When RbO3I (R3m) is measured, the optical gap is 4.0 eV (at an unstated temperature).
Task: estimate the HSE06@PBE result for RbO3I (R3m, rhombohedral).
Answer: calculated electronic band gap 3.84 eV

Task: estimate the vdW-DF-cx result for B2 RuGa (Pm-3m) (remark: without LO-TO splitting).
Answer: highest Γ-point phonon frequency 222 cm-1

Experimentally, unstrained LaCu2 (P6/mmm) has a = 4.346, c = 3.82 Å (300 K, powder X-ray diffraction).
Q: What does GGA-PBEsol give for LaCu2 (P6/mmm) (+2.4% uniaxial strain along [0001])?
A: The a is 4.246 Å, the c-axis lattice parameter is 3.840 Å, the volumetric mass density is 7.368 g/cm^3, the average nearest-neighbor distance is 2.672 Å, the smallest first-neighbour distance of copper is 2.451 Å and the longest Cu bond length in the first coordination shell is 2.451 Å.

In experiments on BP (F-43m), the volume is 11.68 Å³/atom (diffraction).
Task: estimate the WC result for wurtzite boron phosphide (P63mc, hexagonal).
Answer: mean atomic volume 11.6 Å³/atom

Measurements on NbC (Fm-3m) at ambient pressure find a zone-centre TO phonon of 17 THz (zone-centre optical mode, TO and LO not distinguished).
Task: estimate the GGA-PBEsol result for rocksalt niobium(IV) carbide (Fm-3m, cubic) (at a pressure of 7.5 GPa) (remark: without LO-TO splitting).
Answer: highest Γ-point phonon frequency 566 cm-1

When Mo (Im-3m) is measured, the product of resistivity and mean free path is 6.2 10⁻¹⁶ Ω m² (film, 295 K, by Fuchs' model, Fuchs-Sondheimer fit of resistivity against thickness). When unstrained Mo (Im-3m) is measured, the plasma energy is 5.78 eV (from infrared Drude fit, optical).
Q: What does r²SCAN give for bcc molybdenum (+2.25% [110]/[001] shear strain)?
A: The DOS within ~0.2 eV of EF is 0.568 states/eV per atom, the average Fermi velocity is 8.322 10⁵ m/s, the orientationally averaged unscreened plasma frequency is 8.710 eV, the mean ρ0 × λ over crystal directions is 6.172 10⁻¹⁶ Ω m², the E(ε) − E(0) is 2.704 meV atom⁻¹ and the stress in shear is 2.571 GPa.

Q: What does PBE+D2 give for CuYO2 (P63/mmc, hexagonal) (using the CuInO2 cell parameters)?
A: The calculated minimum direct band gap is 2.695 eV.

Task: estimate the GGA-PBEsol result for RhNiAl2 (P4/mmm, tetragonal).
Answer: stiffness matrix element C13 161.0 GPa, stiffness matrix element C33 246.3 GPa, stiffness matrix element C44 122.9 GPa, Poisson's ratio νH in the Hill approximation 0.304, aggregate compressional wave velocity VP 6.522 km s⁻¹ and S-wave velocity of the polycrystalline material 3.460 km s⁻¹

In the lab, Mg (P63/mmc) shows a shear modulus of 17 GPa (hcp), a Young's modulus of 44.1 GPa (hcp), a C11 of 59.7 GPa (hcp, single crystal, 298 K), a C12 of 26.2 GPa (experimental value quoted from the AIP Handbook), a C13 of 21.7 GPa and a C33 of 62 GPa (hexagonal, single crystal).
Q: What does PET-OMat-S (machine-learned potential) give for α-magnesium metal?
A: The Voigt–Reuss–Hill shear modulus is 19.68 GPa, the VRH Young's modulus is 48.84 GPa, the stiffness matrix element C11 is 59.50 GPa, the stiffness matrix element C12 is 19.12 GPa, the stiffness matrix element C13 is 17.31 GPa and the stiffness matrix element C33 is 56.56 GPa.

Task: estimate the PBE+D4 result for lithium nitrate (LiNO3) (R-3c, rhombohedral) ((0001) in-plane biaxial strain of +0.8%).
Answer: calculated minimum direct band gap 3.316 eV

In the lab, unstrained AlSb (F-43m) shows a volume of 28.86 Å³/atom (diffraction).
Q: What does SCAN give for zincblende aluminum antimonide (+1.5% uniaxial strain parallel to [001])?
A: The mean atomic volume is 29.6 Å³/atom.

In the lab, unstrained Cu (Fm-3m) shows a volume of 11.81 Å³/atom (diffraction).
Task: estimate the GFN1-xTB (tight binding) result for fcc copper (+3% uniaxial strain parallel to [111]).
Answer: mean atomic volume 14.1 Å³/atom